Within N12, CdPb5Se8Sn2 in Cm is found to have a V/N of 27.7 A^3/atom.
Within r2SCAN meta-GGA, CoFe14Ni in I4/mmm (+2% biaxial strain in the (001) plane) is found to have a density of electronic states g(E) within roughly 0.4 eV on either side of the Fermi level of 0.545 states/eV per atom, a spin polarization near EF of -45.30 % and a maximum local spin moment of 2.742 Bohr magnetons.
Experimentally, unstrained RuO2 (rutile, P42/mnm) has a band gap of 0 eV (metallic, no gap). Within DFT-LDA, rutile ruthenia (+1.5% shear strain between [110] and [001]) is found to have a calculated electronic band gap of 0.00 eV.
Within TM, PbHg2Te3 in P-3m1 (at 3 GPa) is found to have a density of electronic states g(E) within roughly 0.2 eV on either side of the Fermi level of 0.285 states/eV per atom.
Within DFT-LDA, ordered Mg0.25Zn0.75S0.5Se0.5 in Pmm2 is found to have a V/N of 21.0 A^3/atom.
Within SCAN, NaSnCl3 in Pm is found to have a ΔHf of -1.46 eV atom⁻¹.
Experiment gives TiSe2 (P-3m1) at ambient pressure a volume of 21.80 Å³/atom (diffraction). 1T-titanium(IV) selenide (at 4 GPa, started as P-3c1) was studied in GFN1-xTB (tight binding), where its V/N equals 18.3 A^3/atom.
Within PET-OMat-S (machine-learned potential), InPSi in R3m is found to have a ΔHf of -0.10 eV atom⁻¹.
Within HSE06 hybrid DFT, Ag5Hf in P4/mmm is found to have a density of electronic states g(E) within roughly 0.2 eV on either side of the Fermi level of 0.498 states/eV per atom.
Within rev-vdW-DF2, F6S2SiZn3 in P-3m1 is found to have a V/N of 16.1 A^3/atom.
Ag14CoRh in Cmmm was studied in PET-OMat-S (machine-learned potential), where its Voigt–Reuss–Hill shear modulus equals 27.74 GPa, its Young's modulus (Voigt–Reuss–Hill average) equals 75.96 GPa, its Poisson's ratio from the Hill-averaged bulk and shear moduli equals 0.369, its longitudinal sound velocity vl (polycrystalline) equals 3.639 km/s, its speed of sound (shear waves, polycrystal) equals 1.656 km/s and its Debye temperature from elastic wave velocities equals 215.5 K.
HfSc2Pt2Ag3 in Amm2 (at 5 GPa) was studied in r2SCAN meta-GGA, where its V/N equals 18.1 A^3/atom.
Al4As6BIn in P3m1 was studied in PET-MAD-S 1.6 (machine-learned potential), where its minimum optical phonon frequency ω_min at the Γ point (imaginary modes negative) equals 37.52 cm⁻¹.
Cl6NS2Sb in Immm was studied in SOGGA11-X, where its calculated electronic band gap equals 4.74 eV.
Co3PtPdNi7 in Fmmm was studied in r2SCAN meta-GGA, where its density of electronic states g(E) within roughly 0.4 eV on either side of the Fermi level equals 1.052 states/eV per atom, its spin polarization near EF equals -73.30 % and its maximum local spin moment equals 2.125 Bohr magnetons.
Within r²SCAN+rVV10, Au6CoMnNi in Cm is found to have a net magnetization of 0.75 μB per atom.
Within DFT-LDA, Hf2S5TaTe in P3m1 (remark: doubtful: it includes the strain energy of another functional's geometry) is found to have a ΔHf of -1.33 eV atom⁻¹.
ordered PbS0.6Se0.2Te0.2 in R3m was studied in SevenNet-l3i5 (machine-learned potential), where its V/N equals 29.2 A^3/atom.
SnTi2 in P63/mmc (+3% uniaxial strain along [11-20], other dimensions held) was studied in PET-MAD-S 1.6 (machine-learned potential), where its E_strained − E_unstrained equals 9.850 meV atom⁻¹ and its axial stress under uniaxial loading (tensile positive) equals 5.530 GPa.
Within DFT (PBEsol), KYS2 in R-3m is found to have a Debye temperature from elastic wave velocities of 346.2 K.
Within OFR2, FeMn3Pt4 in P4/mmm (remark: not the ground state) is found to have a density of electronic states g(E) within roughly 0.2 eV on either side of the Fermi level of 0.486 states/eV per atom, a spin polarization near EF of -42.88 % and a maximum local spin moment of 3.944 Bohr magnetons.
Al5Ni2Ti in I4/mmm was studied in EAM (force field) (remark: doubtful: it relaxed to a cell whose proportions differ from the given one's by over 8%), where its bulk modulus B0 equals 72 GPa.
CdCeZn in P-62m was studied in MACE-MPA-0 (machine-learned potential) (remark: without LO-TO splitting), where its maximum zone-center phonon frequency (no LO-TO splitting) equals 143 cm⁻¹.
Cd2Mg4Se3Te3 in P3m1 was studied in DFT-LDA, where its calculated electronic band gap equals 0.60 eV.
Mg4Pt2PdCu in R-3m was studied in PET-OMat-S (machine-learned potential), where its bulk modulus B0 equals 100 GPa.
When Co3Mo (P63/mmc) is measured, the formation enthalpy is -21.2 kJ/mol, or -0.05493 eV/atom (298 K, solid-electrolyte emf data). Within SevenNet-0 (machine-learned potential), Co3Mo in Pmmn is found to have a ΔHf of -0.13 eV atom⁻¹.
Within HSEsol, RhV in Pmma (on the lattice of TaRh) is found to have a density of electronic states g(E) within roughly 0.4 eV on either side of the Fermi level of 0.756 states/eV per atom.
Lu2S2Te in P-3m1 was studied in HSE06 hybrid DFT, where its calculated Eg^dir equals 3.112 eV.
Within r2SCAN meta-GGA, Ni5Si in C2/m (on the lattice of Cu5Si) is found to have a net magnetization of 0.34 μB per atom.
HgIrF6 in R-3 was studied in r²SCAN+rVV10, where its V/N equals 13.7 A^3/atom.
Within GLLB-SC, N6Ti3W in Cmc21 is found to have a calculated electronic band gap of 1.92 eV.
Within DFT (PBEsol), In2NSb in P3m1 is found to have a ΔHf of 0.13 eV atom⁻¹.